Computed values

Q: What does DFT-PBE give for cubic BaZrO$_3$ (with the lattice vectors of SrZrO$_3$) (remark: without LO-TO splitting)?
A: The highest zone-center phonon frequency is 524 cm⁻¹.
As measured, unstrained BaZrO3 (cubic perovskite, Pm-3m) has a highest zone-centre phonon of 520 cm⁻¹ (ceramic, IR spectroscopy).

Task: estimate the PET-OMAD-S (machine-learned potential) result for Mg3Zn3SSe5 (P3m1) (remark: without LO-TO splitting).
Answer: highest zone-center phonon frequency 334 cm⁻¹

Task: estimate the MACE-MPA-0 (machine-learned potential) result for LiPdAl$_2$ (Fm$\bar{3}$m, #225) (remark: without LO-TO splitting).
Answer: highest zone-center phonon frequency 430 cm⁻¹

Task: estimate the DFT-PBEsol result for NaTlO (P63mc) (+0.5% biaxial strain in the (0001) plane) (remark: without LO-TO splitting).
Answer: highest zone-center phonon frequency 416 cm⁻¹

Q: What does PET-OMAD-S (machine-learned potential) give for Ta$_6$PtAl (Pm$\bar{3}$, #200) (remark: without LO-TO splitting)?
A: The highest zone-center phonon frequency is 286 cm⁻¹.

Q: What does DFT-r2SCAN give for BaCaHf2O6 (P4/mmm) (remark: without LO-TO splitting)?
A: The highest zone-center phonon frequency is 816 cm⁻¹.

Task: estimate the DFT-PBEsol result for dolomite CaMgC2O6 (R-3) (remark: without LO-TO splitting).
Answer: highest zone-center phonon frequency 1442 cm⁻¹
In the lab, CaMgC2O6 (R-3) shows a highest zone-centre phonon of 1441 cm⁻¹ (295 K, Raman).

Task: estimate the PET-MAD-S 1.6 (machine-learned potential) result for Sc4InN5 (R-3m) (remark: without LO-TO splitting).
Answer: highest zone-center phonon frequency 669 cm⁻¹

Task: estimate the DFT-r2SCAN result for SbNbO4 (P-1) (on the lattice of AsNbO4) (remark: without LO-TO splitting).
Answer: highest zone-center phonon frequency 917 cm⁻¹

Q: What does PET-OMat-S (machine-learned potential) give for AuCuI$_2$ (R3m, #160) (remark: without LO-TO splitting)?
A: The highest zone-center phonon frequency is 138 cm⁻¹.

Task: estimate the DFT-PBEsol result for ScCu2InO4 (C2/m) (+1% uniaxial strain along [001]) (remark: without LO-TO splitting).
Answer: highest zone-center phonon frequency 675 cm⁻¹

Q: What does PET-OMAD-S (machine-learned potential) give for a 2D sheet of SnGeSe$_4$ (-2.4% equibiaxial in-plane strain) (remark: without LO-TO splitting)?
A: The highest zone-center phonon frequency is 275 cm⁻¹.